First-principles data

According to a Pourbaix diagram (r2SCAN, with tabulated energies of ions and oxides), the magnesium platinum boride Mg$_{2}$Pt$_{6}$B [Fm$\bar{3}$m, no. 225] (pH: 0) has a Pourbaix decomposition energy at pH 0 and 0.7 V of 1.30 eV per atom, a dissolved plus gaseous atom fraction on an O- and H-free basis (pH = 0, E = 0.7 V) of 33 % and a volume of O-bearing solid corrosion products normalized to the volume of material consumed (pH 0, 0.7 V) of 0.0.